Ag (Fm-3m) (at 3 GPa) was studied in PET-MAD-S 1.6 (machine-learned potential), where its volume per atom equals 16.9 A^3/atom. Experimentally, Ag (Fm-3m) at ambient pressure has a volume of 17.05 Å³/atom (293 K, diffraction).
Within PBEsol, monoclinic Co₃Ni₃Sn₄S₄ (Cm, monoclinic) is found to have a calculated energy gap of 0.00 eV.
Within PBE, rhombohedral In₃ScO₆ (R3, rhombohedral) is found to have a volume per atom of 12.9 A^3/atom.
Within HSE06@PBE, a 2D slab of In₄Te₂SeS (ε = +1.5% along the shortest lattice translation, zero transverse strain) is found to have a calculated energy gap of 1.55 eV.
Within LDA, Si5C4Ge (I-4m2) (remark: doubtful: it includes the strain energy of another functional's geometry) is found to have a heat of formation of 0.00 eV per atom.
orthorhombic MnFePtNi (Pmmm, orthorhombic) (+2% equibiaxial strain in (100), other strain components zero) was studied in PBEsol (remark: not the ground state), where its DOS near EF (about ±0.2 eV) equals 1.240 states/eV per atom, its spin polarisation near the Fermi level equals 9.89 %, its maximum atom-resolved spin moment equals 2.882 Bohr magnetons, its E_strained − E_unstrained equals 11.34 meV per atom and its direction-averaged in-plane stress σip (positive for tension) equals 6.626 GPa.
Within PBE, cubic Cs₂SnI₆ (Fm3̄m, cubic) (+1% axial strain in the [111] direction) is found to have an E_strained − E_unstrained of 0.151 meV per atom and a uniaxial stress σ (positive in tension) of 0.106 GPa.
Al3B3N5Sb (P3m1) was studied in HSE06, where its calculated energy gap equals 0.00 eV.